| formula | symmetry | case | experiment | functional | formation energy per atom [eV/atom] |
|---|---|---|---|---|---|
| Cu<sub>2</sub>ZnSiSe<sub>3</sub>S | Cm, #8 | - | - | r²SCAN | -0.53 |
| NaAgS<sub>5</sub> | P2/c, #13 | - | - | r²SCAN | -0.29 |
| Ba3CrO5 | I4/mcm | - | - | r2SCAN+U | -2.80 |
| Sr2Ca2As2O | I4/mmm | - | - | r2SCAN+rVV10 | -2.01 |
| SnNbS2 | P63/mmc | - | - | r²SCAN | -0.99 |
| Ta<sub>2</sub>NbTe<sub>6</sub> | C2/m, #12 | - | - | r2SCAN+rVV10 | -0.47 |
| Zr6NiBi2 | P-62m | - | - | r²SCAN | -0.44 |
| Li<sub>2</sub>BeSiO<sub>4</sub> | Pc, #7 | - | - | r²SCAN | -2.83 |
| Na<sub>2</sub>CdSn | P6<sub>3</sub>/mmc, #194 | - | - | r²SCAN | -0.29 |
| MnCoCuGe2 | P3m1 | - | - | r²SCAN | -0.08 |
| CoAlGe | Pnma | - | - | r²SCAN | -0.23 |
| Ba4Nb3O10 | I4/mmm | - | - | r²SCAN | -3.08 |
| MnCo2Ga4 | R-3m | - | - | r²SCAN | -0.23 |
| Ti<sub>8</sub>CN<sub>7</sub> | Fm-3m, #225 | - | - | r²SCAN | -1.84 |
| Zn2Si2AsP3 | C2 | - | - | r2SCAN+rVV10 | -0.36 |
| SrFe<sub>2</sub>Ge<sub>2</sub> | C2/m, #12 | - | - | r²SCAN | -0.26 |
| ZrS<sub>3</sub> | P2<sub>1</sub>/m, #11 | - | formation enthalpy -619.8 kJ/mol (powder, assessed value from Chemical Thermodynamics of Zirconium) | rev-vdW-DF2 | -1.33 |
| NiGaSn | Pnma, #62 | - | - | r²SCAN | -0.19 |
| Li<sub>2</sub>Ni(CO<sub>3</sub>)<sub>2</sub> | P2<sub>1</sub>/c, #14 | - | - | r²SCAN | -1.69 |
| Zr3Ti2Si3 | P63/mcm | - | - | r²SCAN | -0.89 |
| Y<sub>3</sub>Fe | Pnma, #62 | treated as non-magnetic | - | r²SCAN | 0.21 |
| Bi<sub>2</sub>AsS<sub>2</sub> | C2/m, #12 | - | - | r2SCAN+rVV10 | -0.30 |
| hexagonal FeInO<sub>3</sub> | - | - | - | HSE06 | -1.69 |
| Zn<sub>2</sub>PN<sub>3</sub> | Cmc2<sub>1</sub>, #36 | - | - | r²SCAN | -0.55 |